Simulation summary

MS0 run on monoclinic ZnPb2I6 (space group C2/m) (remark: doubtful: it includes the strain energy of another functional's geometry) finished: formation enthalpy = -0.65 eV atom⁻¹
vdW-DF3-opt1 run on hexagonal Cd2SrBr6 (space group P-62m) (remark: without LO-TO splitting) finished: maximum zone-center phonon frequency (no LO-TO splitting) = 162 cm⁻¹
DFT-r2SCAN run on Sb2O3 (space group Pccn) finished: density ρ = 5.658 g/cm^3, mean nearest-neighbour distance = 1.999 Å, lattice parameter a = 5.027 Å, c-axis lattice parameter = 5.438 Å, Sb–neighbour distance averaged over the 5 closest atoms = 2.244 Å [lab value: density 5.7 g/cm³ (valentinite), a = 4.911, b = 12.464, c = 5.412 Å (diffraction, on the paper's own axes)]
DFT-HSE06 run on trigonal AgCuF6 (space group P312) finished: lattice parameter a = 4.886 Å, c-axis lattice parameter = 4.631 Å, density ρ = 4.950 g/cm^3
DFT-r2SCAN run on orthorhombic YAgSSe (space group Cmm2), +2.25% uniaxial strain along [010] finished: distance from Ag to its farthest first-shell neighbor = 2.686 Å, average strain perpendicular to the loading direction = -0.653 %
r2SCAN+rVV10 run on Ba2CoIr3Cu2 (space group Pm) finished: magnetization M = 0.32 μB/atom
DFT-r2SCAN run on monoclinic SnSi3O8 (space group C2/m) finished: modulus of rigidity (Hill average) = 177.2 GPa, Hill-averaged Young's modulus = 439.8 GPa, Poisson's ratio (Voigt–Reuss–Hill average) = 0.241, longitudinal sound speed in the polycrystalline material = 9.975 km s⁻¹, aggregate shear-wave velocity V_S = 5.829 km s⁻¹
SCAN+rVV10 run on BiSb3STe5 (space group R3m) (remark: doubtful: the gap is so narrow that the bands may be inverted) finished: hole effective mass (harmonic mean over directions) = 0.250 m₀
PET-OMat-S (machine-learned potential) run on SrPd2P4 (space group I4/mmm) finished: K_0 = 93 GPa
r2SCAN+D3(BJ) run on tetragonal AuAlSe2 (space group P4_2/m) finished: effective mass of electrons = 0.55 m₀
DFT-r2SCAN run on Ba4SeTe3 (space group Pmmm), -1.6% biaxial strain in the (001) plane finished: distance from Te to its farthest first-shell neighbor = 3.566 Å, relative change in the (001) interplanar spacing = 1.184 %
DFT-r2SCAN run on monoclinic Mg5ZnSSe2Te3 (space group Pm) finished: density ρ = 3.712 g/cm^3, mean nearest-neighbour distance = 2.563 Å, lattice parameter a = 7.475 Å, b-axis lattice constant = 4.317 Å, c-axis lattice parameter = 10.54 Å, cell angle beta (conventional cell) = 90.85 degrees
AM05 run on GaIn2B2As5 (space group Cm) (remark: doubtful: it includes the strain energy of another functional's geometry) finished: formation enthalpy = 0.06 eV atom⁻¹
DFT-r2SCAN run on tetragonal KBiHf2O6 (space group P4mm) (remark: doubtful; without LO-TO splitting) finished: maximum zone-center phonon frequency (no LO-TO splitting) = 794 cm⁻¹
DFT-r2SCAN run on tetragonal Ti2ZrVGe2 (space group P-4m2), -0.5% biaxial strain in the (001) plane (remark: without LO-TO splitting) finished: maximum zone-center phonon frequency (no LO-TO splitting) = 333 cm⁻¹
DFT (LDA) run on orthorhombic Al2In3N5 (space group Imm2) finished: computed E_gap = 0.86 eV [lab value: Al0.40In0.60N (alloy, P63mc): optical gap 2.3 eV (film, 298 K, apparent gap, high residual carrier concentration, optical transmittance)]
PBEsol+D3 run on Zn2Cd3S2Te3 (space group Imm2) finished: Cd5S2Te3–Zn5S2Te3 mixing energy (Imm2 endmembers as reference) = -3.655 meV/atom
SOGGA run on cubic CaLaAuCu (space group F-43m) finished: lowest zone-centre optic mode frequency (negative when imaginary) = 54.19 cm⁻¹
r2SCAN+D3(BJ)-ATM run on hexagonal NaSrAt3 (space group P6_3/mmc), at 3 GPa (remark: without LO-TO splitting) finished: maximum zone-center phonon frequency (no LO-TO splitting) = 196 cm⁻¹
HISS+SOC run on orthorhombic TiSiO4 (space group Pnc2) finished: computed minimum direct energy gap = 5.257 eV
DFT-PBEsol run on ScGaAl2N4 (space group Cmmm), +2% biaxial strain in the (100) plane finished: E(ε) − E(0) = 12.33 meV/atom, average of the two in-plane principal stresses (tension taken as positive) = 10.43 GPa
DFT-PBEsol run on Rh2AgZn3 (space group P4/mmm) finished: lowest zone-centre optic mode frequency (negative when imaginary) = 97.24 cm⁻¹, phonon-induced electrical resistivity parallel to the basal plane at room temperature = 5.307 μΩ cm, c-axis ρ_e-ph at room temperature = 7.769 μΩ cm, electron-phonon coupling constant λ = 0.136, average distance an electron travels between collisions at room temperature = 25.73 nm
PET-OMat-S (machine-learned potential) run on rhombohedral Ca2PCl (space group R-3m) finished: modulus of rigidity (Hill average) = 19.90 GPa, Hill-averaged Young's modulus = 49.96 GPa, single-crystal elastic constant C11 = 73.75 GPa, single-crystal elastic constant C12 = 22.57 GPa, single-crystal elastic constant C13 = 16.82 GPa, single-crystal elastic constant C33 = 52.00 GPa
HSE06+D3(BJ) run on monoclinic Ga2Te5 (space group C2/m) finished: effective mass of electrons = 0.33 m₀